First-principles data

Q: What does PBE+D3 give for GaAlO3 in R3c (-3% biaxial strain in the (0001) plane, other dimensions held)?
A: The calculated E_g (direct) is 4.261 eV.
Experimentally, GaAlO3 (alloy, R-3c) has a band gap of 6.45 eV (film, XPS energy-loss onset).

Q: What does rigid-ion Morse (force field) give for Sr3ZrSn2O9 in Cmmm (+2% biaxial strain in the (010) plane)?
A: The average volume per atom is 14 Å^3/atom.

Q: What does DFT-PBE give for ZrMoC2 in R-3m?
A: The density is 7.592 g cm⁻³, the nearest-neighbor distance averaged over all atoms is 2.238 Å, the lattice parameter along the a axis is 3.193 Å, the c lattice constant is 15.70 Å and the ⟨d⟩ from the Mo site to its 6 NNs is 2.214 Å.

Q: What does DFT-PBE give for HfS (hafnium monosulfide) in P6_3mc?
A: The VRH shear modulus G is 21.50 GPa, the Young's modulus (Voigt–Reuss–Hill average) is 60.27 GPa, the energy relative to the P-6m2 phase is 501.7 meV atom⁻¹ and the ν_VRH is 0.402.